DFT results

We ran r²SCAN, from the optical spectrum on Ca1 In5 Mg4 [P4/m, tetragonal] and found that its free-carrier plasma energy is 6.69 eV.
We ran r²SCAN+rVV10 on Ba1 Ge1 H1 In1 [P3m1, trigonal] and found that its magnetic moment per atom is 0.00 μB per atom.
Experimentally, PbS (Fm-3m) has a density of 7.597 g/cm³ and a cohesive energy of 570 kJ/mol (heats of formation). We ran r²SCAN on lead monosulfide [I4/m, tetragonal] and found that its volumetric mass density is 6.90 g/cm3 and its E_coh is 3.52 eV per atom.
When C2 I1 Sr2 [C2/c, monoclinic] is calculated with r²SCAN, the ΔH_f is -0.72 eV per atom.
We ran r²SCAN+rVV10 on Br2 La2 P1 [P3̄m1, trigonal] and found that its theoretical E_gap is 0.00 eV.
We ran HSE06 on half-Heusler lithium zinc arsenide [F4̄3m, cubic] and found that its magnetic moment per atom is 0.00 μB per atom.
As measured, SnCl2 (Pnma) has a volume of 26.49 Å³/atom (diffraction). When cotunnite-type tin dichloride [Pnma, orthorhombic] is calculated with optB86b-vdW, the average volume per atom is 25.9 Å³/atom.
When Ca1 Ir4 Sr1 [F4̄3m, cubic] is calculated with r²SCAN, the magnetic moment per atom is 0.16 μB per atom.
When K2AuAs [Cmcm] (gap: HSE06, wavelength: 589, thickness: 500) is calculated with r²SCAN+rVV10 with independent particles and HSE06's gap, where absorption reaches 1 per μm (remark: 0.51 eV above the gap), the threshold energy hν for an absorption coefficient of 1 per micron is 2.04 eV.
We ran r²SCAN on As2 Ba1 Cu2 K1 [P3̄m1, trigonal] and found that its average volume per atom is 24.9 Å³/atom.
We ran r²SCAN on KRuHgAs [P4/nmm] and found that its volumetric mass density is 6.60 g/cm3, its decomposition energy (negative if stable) is 13 meV per atom, its E_coh is 3.02 eV per atom and its D(E_F) is 0.38 per eV per atom.
We ran r²SCAN on Ba1 Cu2 Ge1 Se4 [I222, orthorhombic] and found that its magnetic moment per atom is 0.00 μB per atom.